Calculated properties

DFT (PBEsol) gives GeTa$_2$Se$_4$ (C2/m, monoclinic) a calculated band gap of 0.0 eV. HSE06 hybrid DFT predicts that Ta$_3$Os (Pm-3n, cubic) (-0.75% uniaxial deformation along [110]) has a calculated band gap of 0.0 eV. PBEsol+D3(BJ) predicts that CsAgAu$_2$Se$_2$ (P-1, triclinic) has a calculated band gap of 1.7 eV. HSE06+D3(BJ) gives AsS (Fm-3m) a calculated band gap of 0.0 eV. Experiment gives AsS (P21/c) a band gap of 2.4 eV (single crystal, photoconductivity threshold). DFT (PBEsol) gives GeSi$_2$O$_6$ (C222, orthorhombic) a calculated band gap of 4.4 eV. HSE06+D3 gives GaSCl (R3m, rhombohedral) a calculated band gap of 3.9 eV. DFT-LDA gives ReCo$_2$Si (Fm-3m, cubic) (constrained to the MnCo$_2$Si lattice) a calculated band gap of 0.0 eV. GW (G0W0 from r²SCAN) gives cyclohexasulfur (S) (under 0.5 GPa pressure) a calculated band gap of 3.9 eV. Measurements on S (orthorhombic, Fddd) at ambient pressure find a band gap of 2.6 eV. DFT-LDA predicts that NbO (Pm-3m, cubic) has a calculated band gap of 0.0 eV. In experiments on NbO (Pm-3m), the band gap is 0 eV (a metal, no gap). HSE06 hybrid DFT gives PdSn$_3$P$_4$ (Amm2, orthorhombic) a calculated band gap of 0.0 eV. DFT-LDA predicts that CO$_2$-I (under 4 GPa pressure) (remark: doubtful: the pseudopotential, basis or grid may have caused an error) has a calculated band gap of 7.3 eV. HSE06 hybrid DFT gives TiW4Si3C8 (P3m1) a calculated band gap of 0.0 eV. v2-sregTM predicts that BaCaHf$_2$O$_6$ (P4/mmm, tetragonal) has a calculated band gap of 3.8 eV. HSE06 hybrid DFT gives alpha-B (+0.8% biaxial strain parallel to (11-20)) a calculated band gap of 2.0 eV. As measured, unstrained B (phase not stated) has a band gap of 1.55 eV (298 K). HSE06 hybrid DFT predicts that InGaBi$_2$ (I-42d, tetragonal) has a calculated band gap of 0.0 eV. DFT (PBEsol) gives Ga$_3$InAlN$_5$ (R3m, rhombohedral) a calculated band gap of 1.0 eV. CAM-B3LYP predicts that ScSiS$_3$ (R-3, rhombohedral) has a calculated band gap of 5.0 eV. HSE06+D3(BJ) predicts that C$_8$H$_5$ClN$_4$ (P-1, triclinic) (+1% biaxial strain parallel to (001)) has a calculated band gap of 4.0 eV. rMS-RPBEl predicts that HfSn4Se10 (P-3m1) has a calculated band gap of 0.7 eV. MS-B86bl gives Nb$_4$ZnC$_2$As (P-6m2, hexagonal) (+1.5% biaxial strain parallel to (0001)) a calculated band gap of 0.0 eV. AM05 gives BaNi3 (R-3m) (-3% biaxial strain in the (0001) plane) a calculated band gap of 0.0 eV. LAK predicts that TaTcIrAl (F-43m, cubic) (remark: doubtful: so small a gap may close between the k-points) has a calculated band gap of 0.1 eV. HISS predicts that Mn$_6$CN$_2$ (P-31m, trigonal) (under 10 GPa pressure) has a calculated band gap of 0.0 eV. HSE06 hybrid DFT predicts that V$_3$Ga$_3$Al$_2$ (Pmmm, orthorhombic) has a calculated band gap of 0.0 eV. r2SCAN meta-GGA predicts that KO$_3$Br (P2$_1$/m, monoclinic) has a calculated band gap of 4.8 eV. optB88-vdW predicts that Ga$_7$P$_6$Sb (R3m, rhombohedral) has a calculated band gap of 0.0 eV. DD-RSH-CAM gives NaBaTiBiO6 (F-43m, #216) ((001)-plane biaxial strain: -0.5%) a calculated band gap of 3.2 eV. SOGGA11 gives SnGe4Se5 (Immm) (+2% uniaxial strain along [001]) a calculated band gap of 0.0 eV. DFT (PBEsol) predicts that PtAuAg$_2$ (R-3m, rhombohedral) (-1.2% uniaxial deformation along [0001]) has a calculated band gap of 0.0 eV. HSE06 hybrid DFT predicts that K$_3$TeO$_3$F$_3$ (R3, rhombohedral) has a calculated band gap of 4.7 eV. OFR2 gives Nb$_2$MoSe$_4$Te$_2$ (P3m1, trigonal) a calculated band gap of 0.0 eV. HSE06 hybrid DFT gives SmAg2Zn (C2/c) a calculated band gap of 0.0 eV.